DFT results

compound; space group; system; experiment; theory; result
BaB2S4; Cc; -; -; r2SCAN+rVV10; compression modulus 36 GPa
La3Sc5O12; Ia-3d; -; -; HSE06+D3; theoretical electronic band gap 5.22 eV
BaIn2Sb4; Pnma; -; -; strained cells' stresses (r2SCAN+rVV10); longitudinal elastic modulus (AMSET input) 68 GPa
LiNbO3-type ZnTiO3; R3c; (11-20) surface; -; r2SCAN meta-GGA; surface energy 1.35 J/m2
InGeTe3; P-31m; -; -; a fit to the RPA's screening (on r2SCAN's bands); inverse screening radius 1.16 Å⁻¹
K2NaGaAs2; Ibam; -; volume 27.31 Å³/atom (diffraction); r2SCAN+rVV10; V/N 26.8 Å3/atom
NbCl4; C2/m; (110) surface plane; -; r2SCAN+rVV10; surface energy 0.28 J/m2
Sc3Hf2Sb3; P63/mcm; -; -; r2SCAN meta-GGA; V/N 22.4 Å3/atom